Simulation summary

MACE-MPA-0 (machine-learned potential) run on tetragonal intermetallic TiWRuCu in No. 99 finished: cell volume per atom = 14 Å³ per atom
DFT-PBEsol run on tetragonal titanium indium nitride TiInN2 in No. 123, 1/1 superlattice finished: cell volume per atom = 11 Å³ per atom
PET-OMat-S (machine-learned potential) run on B2 AuMg, uniaxial [001] strain of -0.8% finished: cell volume per atom = 18 Å³ per atom; vs expt.: unstrained AuMg (Pm-3m): volume = 17.48 Å³/atom (diffraction)
PET-OMAD-S (machine-learned potential) run on cubic yttrium lutetium nickel antimonide YLu3Ni4Sb4 in No. 215 finished: cell volume per atom = 20 Å³ per atom
revPBE run on 2H-silicon, under 2 GPa finished: cell volume per atom = 20 Å³ per atom; vs expt.: Si (Fd-3m) at ambient pressure: volume = 20.02 Å³/atom (300 K, diffraction)
DFT-PBEsol run on tetragonal intermetallic CaLa in No. 123 finished: cell volume per atom = 37 Å³ per atom
DFT-PBEsol run on tetragonal HfSiC2 in No. 115, +2% biaxial strain parallel to (001) finished: cell volume per atom = 13 Å³ per atom
PET-OMAD-S (machine-learned potential) run on tetragonal Zr4CN3 in No. 123 finished: cell volume per atom = 12 Å³ per atom